{"formula": "TiLi2I6", "sg": "R-3", "case": "using the Li2HfI6 cell parameters", "xc": "HSE06+D3", "remark": "without LO-TO splitting", "highest optical phonon frequency at Γ [cm-1]": 274}
{"formula": "In3As2P", "sg": "I-4m2", "xc": "LDA", "remark": "without LO-TO splitting", "highest optical phonon frequency at Γ [cm-1]": 305}
{"formula": "columbium (Nb)", "sg": "Fddd", "case": "biaxial ε∥ = +1.5%, (010) plane", "xc": "PET-OMAD-S (machine-learned potential)", "remark": "without LO-TO splitting", "highest optical phonon frequency at Γ [cm-1]": 206}
{"formula": "Zn3Hf", "sg": "Pm-3m", "xc": "HSE06", "remark": "without LO-TO splitting", "highest optical phonon frequency at Γ [cm-1]": 189}
{"formula": "InPdSr", "sg": "C2/m", "xc": "PET-OMat-S (machine-learned potential)", "remark": "without LO-TO splitting", "highest optical phonon frequency at Γ [cm-1]": 137}
{"formula": "CsCl-type PdLi", "sg": "Pm-3m", "case": "biaxial ε∥ = +2%, (111) plane", "xc": "LDA", "remark": "without LO-TO splitting", "highest optical phonon frequency at Γ [cm-1]": 425}
{"formula": "2H-molybdenum(IV) telluride", "sg": "P6_3/mmc", "case": "biaxial ε∥ = -3%, (0001) plane", "measured": "unstrained MoTe2 (P63/mmc): highest zone-centre phonon = 290 cm⁻¹ (micro-Raman)", "xc": "rev-vdW-DF2", "remark": "without LO-TO splitting", "highest optical phonon frequency at Γ [cm-1]": 288}
{"formula": "BaInSiF", "sg": "P4/nmm", "xc": "PET-MAD-S 1.6 (machine-learned potential)", "remark": "without LO-TO splitting", "highest optical phonon frequency at Γ [cm-1]": 285}
{"formula": "MoGe2", "sg": "P6222", "xc": "PBEsol", "remark": "without LO-TO splitting", "highest optical phonon frequency at Γ [cm-1]": 252}
{"formula": "In4Al2PSb5", "sg": "P3m1", "case": "-3% biaxial strain in the (0001) plane", "xc": "r2SCAN", "remark": "without LO-TO splitting", "highest optical phonon frequency at Γ [cm-1]": 343}
{"formula": "Ga2AgNaTe4", "sg": "I-4", "case": "-2.25% biaxial strain in (001), no Poisson relaxation", "xc": "PBEsol", "remark": "without LO-TO splitting", "highest optical phonon frequency at Γ [cm-1]": 218}
{"formula": "Al2GaIn2P5", "sg": "R3m", "xc": "PET-MAD-S 1.6 (machine-learned potential)", "remark": "without LO-TO splitting", "highest optical phonon frequency at Γ [cm-1]": 453}
{"formula": "InZnAgMn", "sg": "P4mm", "case": "uniaxial strain ∥ [110]: -2.25%", "xc": "PET-OMat-S (machine-learned potential)", "remark": "doubtful: it relaxed to a cell whose proportions differ from the given one's by over 8%; without LO-TO splitting", "highest optical phonon frequency at Γ [cm-1]": 204}
{"formula": "potassium diiodoaurate(I) (KAuI2)", "sg": "C2/m", "case": "using the TlAuI2 cell parameters", "xc": "B1WC", "remark": "without LO-TO splitting", "highest optical phonon frequency at Γ [cm-1]": 213}
{"formula": "anti-ReO3 tricopper nitride", "measured": "Cu3N (cubic anti-ReO3, Pm-3m): highest zone-centre phonon = 629.1 cm⁻¹ (film, FTIR reflectivity and transmissivity)", "xc": "PBEsol+U", "remark": "without LO-TO splitting", "highest optical phonon frequency at Γ [cm-1]": 679}
{"formula": "AlGa2ScN4", "sg": "Cmmm", "case": "biaxial ε∥ = +2%, (010) plane", "xc": "r2SCAN", "remark": "without LO-TO splitting", "highest optical phonon frequency at Γ [cm-1]": 698}
{"formula": "InAl2GaBAs5", "sg": "Cm", "case": "+3% biaxial strain in the (001) plane", "xc": "r2SCAN", "remark": "without LO-TO splitting", "highest optical phonon frequency at Γ [cm-1]": 573}
{"formula": "Cd2Ti", "sg": "P4/nmm", "xc": "PBEsol", "remark": "without LO-TO splitting", "highest optical phonon frequency at Γ [cm-1]": 259}
{"formula": "CaMgO2", "sg": "R-3m", "case": "biaxial ε∥ = -1.6%, (0001) plane", "xc": "r2SCAN", "remark": "without LO-TO splitting", "highest optical phonon frequency at Γ [cm-1]": 544}
{"formula": "CaC2-type yttrium dicarbide", "case": "biaxial ε∥ = +1%, (001) plane", "xc": "PET-OMat-S (machine-learned potential)", "remark": "without LO-TO splitting", "highest optical phonon frequency at Γ [cm-1]": 1641}
{"formula": "GaInLi2O4", "sg": "I-4", "case": "at a pressure of 12 GPa", "xc": "r2SCAN", "remark": "without LO-TO splitting", "highest optical phonon frequency at Γ [cm-1]": 705}
{"formula": "Bi5Y3O4", "sg": "C2", "case": "using the Y3Sc5O4 cell parameters", "xc": "SevenNet-0 (machine-learned potential)", "remark": "without LO-TO splitting", "highest optical phonon frequency at Γ [cm-1]": 486}
{"formula": "ZrCoZn", "sg": "Cmcm", "case": "+1.6% uniaxial strain along [001]", "xc": "PBEsol", "remark": "without LO-TO splitting", "highest optical phonon frequency at Γ [cm-1]": 258}
{"formula": "Au2BaSiO3Se", "sg": "P1", "xc": "SevenNet-0 (machine-learned potential)", "remark": "without LO-TO splitting", "highest optical phonon frequency at Γ [cm-1]": 832}
{"formula": "AlInNa2Se4", "sg": "I-4", "xc": "WC", "remark": "doubtful: it relaxed to a cell whose proportions differ from the given one's by over 8%; without LO-TO splitting", "highest optical phonon frequency at Γ [cm-1]": 372}
{"formula": "In3Al3Ru4Mn2", "sg": "I4/mmm", "case": "using the Mn2Fe4Al3In3 cell parameters", "xc": "MACE-MPA-0 (machine-learned potential)", "remark": "doubtful: it relaxed to a cell whose proportions differ from the given one's by over 8%; without LO-TO splitting", "highest optical phonon frequency at Γ [cm-1]": 295}
{"formula": "cotunnite-type tin dichloride", "xc": "LDA", "remark": "without LO-TO splitting", "highest optical phonon frequency at Γ [cm-1]": 241}
{"formula": "GaAlIn2P2Sb2", "sg": "Cm", "xc": "r2SCAN", "remark": "without LO-TO splitting", "highest optical phonon frequency at Γ [cm-1]": 363}
{"formula": "AgZn3Ba4Ge4", "sg": "I-42m", "xc": "PET-OMat-S (machine-learned potential)", "remark": "without LO-TO splitting", "highest optical phonon frequency at Γ [cm-1]": 156}
{"formula": "L1₂-ordered AgPt3", "case": "biaxial ε∥ = +0.8%, (001) plane", "xc": "LDA", "remark": "without LO-TO splitting", "highest optical phonon frequency at Γ [cm-1]": 215}
{"formula": "BGa2As2Sb", "sg": "P3m1", "xc": "r2SCAN", "remark": "without LO-TO splitting", "highest optical phonon frequency at Γ [cm-1]": 607}
{"formula": "Sc3SbTe2", "sg": "Immm", "xc": "PET-OMAD-S (machine-learned potential)", "remark": "without LO-TO splitting", "highest optical phonon frequency at Γ [cm-1]": 234}